| Compound | Symmetry | Case | Method | Remark | Result | measured |
|---|---|---|---|---|---|---|
| Al1 Co2 Fe1 | I4/mmm | - | r2SCAN+rVV10 | - | net magnetization 1.26 μ_B/atom | Al1 Co2 Fe1 (L2_1, Fm-3m): saturation moment per atom 1.32 μB (4 K) |
| Bi1 Cs1 Li1 Tl1(11-20) slab | R3m | 7.3 Å film | HSE12 | - | electron affinity χ 2.43 eV | - |
| Cu1 In3(010) slab | P21/m | 15.8 Å film | BEEF-vdW | doubtful: it includes the strain energy of another functional's geometry | surface energy σ 0.46 J/m^2 | - |
| K2PdO2 | Cmc21 | neutral Pd vacancy, 30-atom cell, from the pure elements | DFT (PBEsol) | - | defect formation energy 2.03 eV | - |
| Pd5CuGa6 | Cmmm | - | HISS | - | DOS near E_F (about ±0.4 eV) 0.235 states/eV per atom | - |
| Sc4Co2Au | R-3m | (0001) surface, 7.1 Å film | r2SCAN+rVV10 | - | surface energy σ 1.42 J/m^2 | - |
| ordered Mo0.5W0.5InO4 | P-1 | - | r2SCAN-L | - | calculated electronic band gap 0.00 eV | - |
| Pt2 Rh1 | I41/amd | - | PET-MAD-S 1.6 (machine-learned potential) | - | formation energy per atom -0.05 eV atom⁻¹ | - |
| ordered SnS1.6Se0.4 | P-3m1 | - | HSE06+D3(BJ) | - | calculated widest gap in the density of states around E_F 1.585 eV; calculated HOMO-LUMO gap 1.585 eV | SnS1.6Se0.4 (alloy, P-3m1): band gap 1.9 eV (300 K, piezoreflectance) |
| Al1 Cu2 Sc4 Zn1(11-20) slab | R-3m | 9.3 Å film | DFT (r2SCAN) | - | ⟨d_NN⟩ 2.715 angstrom; film thickness t from the outermost nuclear positions 7.279 angstrom; minimum interatomic distance 2.624 angstrom | - |
| Co1 Cr2 Te4 | C2/m | - | DFT (r2SCAN) | - | volume 23.2 Å3/atom | - |
| TaMo3 | P4/mmm | - | HISS | - | DOS near E_F (about ±0.4 eV) 0.382 states/eV per atom | - |